## Sc15W16SbN48 [P1], no spin
r²SCANh results
calculated band gap: 1.28 eV

## Ag8Zn16B8O31Te [Cm, No. 8]
r²SCANh results
calculated band gap: 1.22 eV

## Cs2Mg3SnP4 [Cm, No. 8]
hybrid DFT (HSE06) results
calculated band gap: 0.76 eV

## BaGd2ZnO5 [Pnma, No. 62]
hybrid DFT (HSE06) results
calculated band gap: 4.57 eV

## TlCa2Cl5 [Cmcm, No. 63]
hybrid DFT (HSE06) results
calculated band gap: 5.41 eV

## ordered ZnTe0.2Se0.8 [I-4, No. 82]
hybrid DFT (HSE06) results
calculated band gap: 2.38 eV

## Ti8N5 [R-3m, No. 166]
DFT (r2SCAN) results
calculated band gap: 0.00 eV

## V3Ru4Si [R-3m]
DFT (r2SCAN) results
calculated band gap: 0.00 eV

## HfSn2O6 [Pnnm, No. 58]
hybrid DFT (HSE06) results
calculated band gap: 3.70 eV

## petzite (Ag3AuTe2)
hybrid DFT (HSE06) results
calculated band gap: 0.60 eV
expt.: band gap = 0.58 eV (cubic petzite, powder, 300 K, UV-Vis-NIR diffuse reflectance)

## KAl(SO4)2 (potassium aluminum sulfate) [P-3m1, No. 164]
hybrid DFT (HSE06) results
calculated band gap: 7.81 eV

## NiPtGe2 [P2_1/m, No. 11]
DFT (r2SCAN) results
calculated band gap: 0.00 eV

## BiSb3S6 [P2_1/m, No. 11]
HSE06+D3 results
calculated band gap: 1.60 eV

## Ru5Pt [Cmmm, No. 65]
DFT (r2SCAN) results
calculated band gap: 0.00 eV

## Tl2O3 [Ia-3]
DFT (r2SCAN) results
calculated band gap: 0.00 eV
expt.: band gap = 1.4 eV

## ScIn3S6 [I41/amd]
hybrid DFT (HSE06) results
calculated band gap: 1.77 eV